First-principles data

Compound	Space group	Case	Method	Cell volume per atom [Å3/atom]	experimental value
defect chalcopyrite magnesium gallium selenide	-	-	DFT (PBE)	26.4	-
Cs2PbF6	Amm2	-	HSEsol	19.4	-
Lu4Ir9Ge4	I4/mmm	-	DFT (PBE)	17.1	-
Fe7O9F3	R3	-	r²SCAN+U	10.6	-
sodium tetrathiotantalate (Na3TaS4)	P-421c	-	r²SCANh	23.1	-
Mn4Ni3Pd5	Pmmm	-	DFT (PBE)	13.7	-
BaB2OF6	C2/c	-	DFT (PBE)	15.2	-
Gd2ZnSi3	P63/mmc	-	DFT (r2SCAN)	19.4	-
Tl2MgSnS4	I-42m	-	DFT (r2SCAN)	25.7	-
diprotactinium pentoxide (Pa2O5)	Cmmm	-	DFT (r2SCAN)	18.6	-
Na3Sn5	I4/mmm	-	DFT (r2SCAN)	25.9	-
scandium monotelluride (ScTe)	P63/mmc	nonmagnetic calculation	DFT (r2SCAN)	25.6	ScTe (P63/mmc): volume = 24.71 Å³/atom (293 K, diffraction)
orthorhombic lithium iron dioxide	Pmmn	-	r²SCAN+U	9.1	-
LiZnN	F-43m	-	r²SCAN+rVV10	9.5	volume = 9.67 Å³/atom (diffraction)
MoBr2Cl	C2/c	-	r²SCAN+U+rVV10	25.5	-
Cl2·2H2O	P21/c	-	DFT (r2SCAN)	13.1	-
NaNiFeO3	P21/m	-	DFT (r2SCAN)	10.0	-
CaFeF6	Cc	-	r²SCAN+U	13.8	-
Mg3Zr2N3	I4/mmm	-	DFT (r2SCAN)	14.0	-
Cu2Cr2O7Cl2	C2/m	-	DFT (r2SCAN)	18.4	-
rhenium dinitride (ReN2)	P21/c	-	DFT (r2SCAN)	8.9	-
HfMnFe4	F-43m	-	DFT (r2SCAN)	13.4	-
Pd3Au4Sn	P4mm	-	DFT (r2SCAN)	16.9	-
Ca3BeTiN4	P-1	-	DFT (r2SCAN)	14.4	-